DFT results

[vdW-DF-cx] BaZnO2 (P3121): atomic volume = 16.8 Å^3/atom; vs expt.: volume 17.00 Å³/atom (diffraction)
[r2SCAN meta-GGA] Ba2CaO3 (C2/c), +2.4% shear strain between [001] and [010]: ε(0) = 22.5
[MACE-MPA-0 (machine-learned potential)] SnGe7Si4 (P1), +1.6% biaxial strain in the (001) plane (remark: without LO-TO splitting): highest phonon wavenumber at q = 0 (without LO–TO splitting) = 384 1/cm
[DFT (PBEsol)] Ti3Cu2Al (P4/mmm): minimum optical phonon frequency ω_min at the Γ point (imaginary modes negative) = 111.7 1/cm, e-ph resistivity at 300 K (I ∥ ab) = 24.48 μΩ·cm, phonon contribution to the c-axis resistivity at 300 K = 43.64 μΩ·cm, EPC constant λ = 0.443, 300 K electron mean free path = 4.176 nm
[DFT (PBEsol)] Na2CaSnSTe3 (#8) (remark: without LO-TO splitting): highest phonon wavenumber at q = 0 (without LO–TO splitting) = 313 1/cm
[DFT (PBEsol)] MgCo2Al3 (#123): minimum optical phonon frequency ω_min at the Γ point (imaginary modes negative) = 119.0 1/cm
[DFT-LDA] La2YCu3O6 (C2/m) (remark: doubtful): me* = 0.63 m0
[r²SCAN+D3(BJ)+SOC] MgO (#156): atomic volume = 11.7 Å^3/atom; vs expt.: MgO (Fm-3m): volume 9.44 Å³/atom (diffraction)
[HSE06 hybrid DFT] Ni5Al3 (#65) (remark: without LO-TO splitting): highest phonon wavenumber at q = 0 (without LO–TO splitting) = 405 1/cm
[vdW-DF-cx] YPd2Al (#194): DOS within ~0.2 eV of EF = 0.547 states/eV per atom
[DFT (PBEsol)] CaPb2Te3 (#71): atomic volume = 32.9 Å^3/atom
[revTPSS] Sr2Pt3Zn (R-3m): theoretical E_gap = 0.00 eV
[r2SCAN meta-GGA] TaV3Si2C2 (#156), at the lattice parameters of TaV3Ga2C2: bulk resistivity at room temperature = 36.4 μΩ·cm
[r2SCAN meta-GGA] SrCa5P3At3 (#8), at 3 GPa: atomic volume = 29.5 Å^3/atom
[MACE-MPA-0 (machine-learned potential)] InAl6P7 (#44): Debye temperature from elastic constants = 472.4 K
[MACE-MPA-0+D3(BJ) (machine-learned potential)] LiNO3 (R-3c): E_f = -1.21 eV/atom; vs expt.: formation enthalpy -482.9 kJ/mol (298.15 K, National Bureau of Standards evaluation of thermochemical measurements)
[HSE06 hybrid DFT] Pt7Ag (Fm-3m): theoretical E_gap = 0.00 eV
[r2SCAN meta-GGA] MgZr3C (#221): EPC constant λ = 0.353, 300 K electron mean free path = 5.077 nm
[r²SCAN+SOC] Y2Pt3Si (R-3m): atomic volume = 17.9 Å^3/atom
[r2SCAN meta-GGA] SrHe2TiF6 (#225), at the lattice parameters of CaHe2TiF6: ε(0) = 5.8
[r2SCAN meta-GGA] In2GaAl2Sb5 (#44): me* = 0.06 m0
[HSE06 hybrid DFT] Sr3Lu4O9 (R3): unit-cell parameter a = 5.868 Å, unit-cell edge length c = 24.80 Å, mass density = 7.455 g/cm³, mean NN distance = 2.234 Å
[r2SCAN meta-GGA] chalcopyrite AgGaS2 (#122), [001] axis strained uniaxially by +1.5%: average transverse strain = -0.590 %
[r2SCAN meta-GGA] Cd2As3P (C2): mean interatomic distance between arsenic and its 4 nearest neighbouring atoms = 2.569 Å, mean interatomic distance between phosphorus and its 4 nearest neighbouring atoms = 2.473 Å
[r²SCAN+D3(BJ)] HfSn4S6Se4 (P3m1), +1.5% biaxial strain in the (0001) plane, other dimensions held: theoretical minimum vertical band gap = 1.241 eV
[optB88-vdW] Hf3TiIr4 (#44): DOS within ~0.2 eV of EF = 0.679 states/eV per atom
[DFT-LDA] Zr6Ge2Al (#189): E_f = -0.59 eV/atom
[DFT (PBEsol)] scheelite SrWO4, [110] axis strained uniaxially by +1.6%: ε(0) = 9.6; vs expt.: unstrained SrWO4 (I41/a): static permittivity 8.6 (powder, microwave permittivity measurement)
[N12] AuBiS2 (#166): minimum optical phonon frequency ω_min at the Γ point (imaginary modes negative) = 38.81 1/cm, average high-frequency dielectric constant = 8.788, long-wavelength index of refraction (isotropic average) = 2.964
[DFT (PBEsol)] LaAuMgSb2 (#156): bulk elastic modulus = 53 GPa
[DFT-LDA] CdHgZn2Te4 (#156): atomic volume = 30.5 Å^3/atom
[AM05] Pt6SnPb5 (#155), ε_biax = -1.5% in the (0001) plane: DOS within ~0.4 eV of EF = 0.455 states/eV per atom